Formula; Symmetry; System; measured; Method; Remark; Result
tetragonal LaFePtSi2; I-4m2; -; -; MACE-MPA-0 (machine-learned potential); -; "single-crystal elastic constant C44 76.34 GPa; Poisson's ratio (Voigt–Reuss–Hill average) 0.247; longitudinal wave speed cL in a polycrystal 4.887 km/s; polycrystalline shear wave velocity 2.834 km/s; elastic-constant Debye temperature TD 361.5 K"
tetragonal ordered Ge0.5Si0.5O2; I41md; -; -; SevenNet-0 (machine-learned potential); -; atomic volume 8.9 Å³ per atom
rhombohedral Bi2RuFeO6; R3; Ge_Bi (site 2 of 2), 1 in every 6 substituted; -; DFT-PBE; "not the ground state; doubtful"; "lattice parameter along the a axis 5.636 Å; unit-cell parameter c 13.87 Å; avg. dopant–NN distance (6 neighbors) 2.345 Å; lattice volume change on a per-atom basis -0.853 %"
monoclinic VMoNi4; C2/m; -; -; DFT-PBE; -; E_f -0.17 eV atom⁻¹
monoclinic Sn3S4Se2; Cm; 2D sheet, 2 layers thick; -; HSE06@PBE; doubtful; ionization potential (IP) 6.47 eV
dhcp K(10-10); -; film 12.2 angstroms in thickness; K (bcc, Im-3m): mean surface energy 0.149 J/m²; PET-OMAD-S (machine-learned potential); -; surface energy σ 0.07 J m-2
InS; P63/mmc; sheet, 2 layers; -; HSE06@PBE; -; EA 4.47 eV
monoclinic HfSnSe2Te2; Pm; -; -; PBE+D3(BJ); -; E_f -0.62 eV atom⁻¹
NiSi; Pmmn; (100) surface, 10.4 Å film; NiSi (Pnma): work function 4.82 eV; vdW-DF-C09; -; WF 4.59 eV
Ru; Fm-3m; neutral H interstitial, 27-atom cell; -; DFT-r2SCAN; -; DOS within ~0.4 eV of EF 0.952 states/eV per atom
trigonal ZrSeTe; P3m1; 2D sheet, 1-layer slab; -; rev-vdW-DF2; -; WF 5.11 eV
hexagonal Mo3CrN4(11-20); P-6m2; film 5.6 angstroms in thickness; -; DFT-PBE; doubtful; surface energy σ 2.14 J m-2
β-PbF2; -; -; band gap 5.0 eV (cubic); HSE06@PBE; -; computed minimum direct energy gap 5.795 eV
BeBr2; Ibam; -; density 3.465 g/cm³ (orthorhombic, 298 K), a = 5.569, b = 10.405, c = 5.543 Å (diffraction, on the paper's own axes); PBE+D3(BJ); -; "volumetric mass density 3.554 g/cc; average nearest-neighbor distance ⟨dNN⟩ 2.189 Å; lattice parameter along the a axis 5.505 Å; cell parameter along the b axis 10.42 Å; unit-cell parameter c 5.499 Å; average distance d_avg from Br to the 2 nearest atoms 2.189 Å"
wurtzite GaP; P63mc; (11-20) surface, 3.8 Å film; GaP (F-43m): ionisation energy 6 eV (approximate); PBEsol+D3(BJ); -; ionization potential (IP) 5.85 eV
orthorhombic AlSc2N3; Immm; C_N (site 2 of 2), 16.7% C-doped; -; DFT-r2SCAN; doubtful: the moment doesn't fit the electron count, so bands are partly filled on this k-mesh; "net spin magnetic moment per cell 0.571 μ_B; largest local magnetic moment (spin contribution) 0.175 μ_B"
cubic NiAl; P213; -; -; PW91; -; DOS within ~0.2 eV of EF 0.313 states/eV per atom
cubic PtCuNi; F-43m; Va_Cu^{0}, 24-atom host supercell; -; rSCAN; doubtful; "DOS within ~0.4 eV of EF 0.866 states/eV per atom; degree of spin polarisation around EF -59.22 %"
NaCl; -; (110) film, about 8 Å thick, with K for the outermost Na; -; DFT-PBE; -; computed VBM–CBM gap 4.36 eV
alpha-Sn(110); -; d_slab = 11.6 Å, hydrogen termination; -; DFT-PBEsol; -; surface energy γ relative to the bulk crystal and gas-phase H2 0.475 J m-2
tetragonal BaCo2As2(101); I4/mmm; film 7.4 angstroms in thickness; -; DFT-r2SCAN; doubtful: it includes the strain energy of another functional's geometry; surface energy σ 0.91 J m-2
corundum-type In2O3; R-3c; -; a = 5.487, c = 14.51 Å (α, corundum), density 7.31 g/cm³ (rhombohedral, calculated from the unit cell); DFT-r2SCAN; -; "lattice parameter along the a axis 5.518 Å; unit-cell parameter c 14.59 Å; volumetric mass density 7.189 g/cc; average nearest-neighbor distance ⟨dNN⟩ 2.134 Å; minimum interatomic distance 2.134 Å"
monoclinic TiSiO4; P2; Cl_O (site 2 of 6), 1 in every 24 substituted; -; DFT-PBEsol; -; "net spin magnetic moment per cell 1 μ_B; largest local magnetic moment (spin contribution) 0.257 μ_B"
hexagonal BN; P-6m2; 2D sheet, 3 layers thick; BN (cubic, F-43m): electron affinity -0.3 eV; HSE06@PBE; -; EA 0.83 eV